- Si6CSn5 (No. 8), -2.4% [100] uniaxial strain: DFT (PBE) density of electronic states g(E) within roughly 0.4 eV on either side of the Fermi level 0.382 states/eV per atom, strain energy 1.945 meV/atom, uniaxial stress σ (positive in tension) -0.981 GPa
- ilmenite-type NaNbO3 (R-3), -1% uniaxial strain along [11-20]: HSE06@PBE computed bandgap 6.02 eV [expt.: unstrained NaNbO3 (Pbcm): band gap 3.28 eV (approximate)]
- WS2 (No. 194), +1.5% isotropic strain within the (0001) plane: GFN1-xTB (tight binding) average volume per atom 17.5 Å³ per atom [expt.: unstrained WS2 (P63/mmc): volume 17.68 Å³/atom (diffraction)]
- WTi3O8 (No. 12): r2SCAN meta-GGA (remark: doubtful: the average over energy may be far from the value at the Fermi level itself, and can even change the other way) density of electronic states g(E) within roughly 0.4 eV on either side of the Fermi level 0.375 states/eV per atom, electron spin polarization in an energy window around EF 58.79 %
- CdZn3S3Se (R3m): DFT (PBEsol) formation energy from the elements -0.71 eV/atom
- LiNbO3-type LiTaO3: DFT (PBEsol) formation energy from the elements -2.76 eV/atom [expt.: formation enthalpy -1416 kJ/mol, or -2.935 eV/atom (rhombohedral, powder, 298 K, oxide melt solution calorimetry with thermochemical cycle)]
- K2Te (Fm-3m): r2SCAN+D4 Poisson's ratio (Hill) 0.296, polycrystalline longitudinal sound velocity 3.108 km/s, polycrystalline shear wave velocity 1.672 km/s, ΘD (elastic) 156.0 K
- BaAl2TiO6 (No. 44): DFT (PBE) (remark: doubtful) conduction-band effective mass 4.75 mₑ
- ScVAs3I3 (No. 6), -1.2% isotropic strain within the (001) plane: DFT-LDA density of electronic states g(E) within roughly 0.2 eV on either side of the Fermi level 0.547 states/eV per atom, electron spin polarization in an energy window around EF 69.81 %, largest on-site spin moment 2.406 μB
- HfPtSi (No. 62), +1.5% isotropic strain within the (001) plane: r2SCAN meta-GGA strain energy 7.752 meV/atom, average of the two in-plane principal stresses (tension taken as positive) 5.096 GPa
- CdZnO2 (P3m1), -2.25% biaxial strain in the (0001) plane: DFT (PBEsol) strain energy 6.646 meV/atom, average of the two in-plane principal stresses (tension taken as positive) -3.360 GPa
- SiO2 (No. 46): LAK (remark: doubtful: it includes the strain energy of another functional's geometry) formation energy from the elements -3.03 eV/atom [expt.: SiO2 (P3121): formation enthalpy -3.147 eV/atom (298 K, Kubaschewski thermochemical tables)]
- PtSe2, isolated sheet, in-plane uniaxial ε = +4%, ⊥ shortest lattice translation: GFN1-xTB (tight binding) computed bandgap 0.84 eV
- MgCd2SnO4 (No. 38), +1% [010] uniaxial strain: LAK reciprocal of the direction-averaged inverse hole effective mass 0.699 mₑ
- NbV3O8 (No. 71): DFT (PBEsol) lattice parameter a 5.774 Å, lattice constant b 6.495 Å, c 6.522 Å, crystallographic density Dx 5.075 g/cm³, avg. NN distance rNN 1.934 Å
- TiO2 (No. 154): GLLB-SC (remark: doubtful) reciprocal of the direction-averaged inverse hole effective mass 2.078 mₑ [expt.: TiO2 (anatase, I41/amd): hole mass 0.8 m_e]